Calculated properties

According to r²SCAN+rVV10, stannous sulfide (space group Cc, monoclinic) (no spin) has a volume of 25.7 Å³ per atom. In the lab, SnS (Pnma) shows a volume of 24.54 Å³/atom (diffraction). At the r²SCAN level, thallium tantalum fluoride (TlTaF6) (space group R-3m, rhombohedral) shows a density of 6.12 g/cm³, an energy above competing phases of 6 meV/atom and a cohesive energy of 5.12 eV/atom. At the r²SCAN level, Lu17Al15O48 (space group R-3) shows a volume of 11.4 Å³ per atom. According to r²SCAN, He at an interstitial site (He_i) in hafnium germanide (Hf6Ge11) (space group P1, triclinic) has a change of the cell's net moment with one He atom added of 0.00 μB. At the r²SCAN level, tungsten cobalt germanide (W2CoGe) (space group P4/nmm, tetragonal) shows an energy of formation of 0.15 eV per atom. According to r²SCAN+rVV10, magnesium gallium selenide (Mg2Ga2Se5) (space group P-3m1, trigonal) has a net moment of 0.00 μB per atom. At the r²SCAN level, Mo3Ge2Si4 (space group Immm, orthorhombic) shows an energy of formation of -0.33 eV per atom. At the r²SCAN level, a (001) slab of lanthanum pyrosilicate (space group P2_1/m, monoclinic) shows an ionization potential of 6.98 eV. According to r²SCAN+rVV10, SnSb2 (space group P-3m1) has an energy of formation of 0.00 eV per atom. According to r²SCAN, yttrium nickel silicide (Y4Ni3Si) (space group Pmm2, orthorhombic) has a bulk modulus of 80 GPa. At the r²SCAN+rVV10 level, barium magnesium copper phosphide (Ba2Mg2CuP3) (space group P6_3/mmc, hexagonal) shows a bulk modulus of 60 GPa. According to r²SCAN, Sc3HfZrCN4 (space group I4mm, tetragonal) has a shear modulus of 181 GPa and a Young's modulus of 430 GPa. According to HSE, LiCuMgSiS4 (space group P2_1, monoclinic) has a theoretical least direct gap of 3.61 eV. At the r²SCAN+rVV10 level, ordered In0.125Ga0.875Sb (space group F-43m, cubic) shows a bulk modulus of 54 GPa. At the r²SCAN level, Zn4B6O12Te (space group I-43m, cubic) shows a net moment of 0.00 μB per atom. At the r²SCAN+rVV10 level, Na5Fe4(AsO4)5(SeO4) (space group I-4c2) shows a largest atomic moment of 3.92 μB, a magnetisation of 0.00 T and a lead of parallel spins over the best other order of -19 meV per magnetic atom. At the r²SCAN+rVV10 level, Ra6AgS5 (space group P-3m1) shows a net moment of 0.00 μB per atom. According to r²SCAN, Ag32SbO16N15S8 (space group P1) has an energy of formation of -0.03 eV per atom. According to r²SCAN with the RPA's correction, a neutral O vacancy in CaMg3O4 (space group R-3m) has an energy of a vacancy of the most electronegative element with the RPA's correction of 7.39 eV. According to HSE, pyrochlore cadmium pyrotantalate has a net moment of 0.00 μB per atom. At the HSE level, Ca4GeSeS4 (space group C2/m, monoclinic) shows a theoretical band gap of 0.92 eV. According to r²SCAN, calcium zirconium oxide (Ca6ZrO8) (space group Fm-3m, cubic) has a volume of 14.5 Å³ per atom. At the r²SCAN level, a (100) slab of KLa2CuMo4O16 (space group P1, triclinic) shows a surface energy of 0.45 J/m². According to HSE, ordered InTe0.5S0.5 (space group R3m, rhombohedral) has a theoretical least direct gap of 0.91 eV and a theoretical band gap with spin-orbit coupling of 0.76 eV. According to r²SCAN+rVV10, gallium monosulfide (space group P-62c, hexagonal) has a net moment of 0.00 μB per atom. According to r²SCAN+rVV10, a (010) slab of magnesium zinc beryllium telluride (MgZnBeTe3) (space group Cc, monoclinic) has a surface energy of 0.49 J/m². At the r²SCAN level, calcium magnesium titanium oxide (Ca3MgTi2O8) (space group P2_1/c, monoclinic) shows a bulk modulus of 96 GPa. At the r²SCAN level, potassium silver zinc chloride (KAg3Zn2Cl8) (space group P-43m, cubic) shows a volume of 24.2 Å³ per atom. According to r²SCAN, the Cu-Au-Zn compound Cu3AuZn2 (space group C2/m, monoclinic) has an energy of formation of -0.10 eV per atom. According to the study of a defect in HSE06 (with r²SCAN's lattice and size correction), a vacant O site (VO) in strontium zincate (space group P3_121, trigonal) has a defect's donor level by HSE06, below the conduction-band bottom of 1.64 eV and a distance of the anion vacancy's deepest level from a band edge, by HSE06 of 1.64 eV. According to r²SCAN, a (201) slab of iron ruthenium iridium germanide (FeRuIrGe) (space group P4/nmm, tetragonal) has a work function of 4.80 eV. At the r²SCAN level, barium palladium oxide (BaPd6O8) (space group Fm-3m, cubic) shows an energy of formation of -0.83 eV per atom.